DFT results

compound & symmetry & theory & result & observed \\
\hline
hexagonal Laves phase ScFe$_{2}$ & #194 & rVV10 & local spin moment on Sc 0.36 μ_B; local spin moment on Fe 1.63 μ_B & - \\
ScNi2 & Fd-3m & vdW-DF-cx & local spin moment on Sc 0.00 μ_B; local spin moment on Ni 0.00 μ_B & - \\
Ni3Sn-type Sc$_{3}$In & - & r2SCAN0 & local spin moment on Sc 0.46 μ_B & ordered moment 0.051 μB (for Sc, magnetisation) \\
hcp Sc & - & vdW-DF-cx & local spin moment on Sc 0.00 μ_B & - \\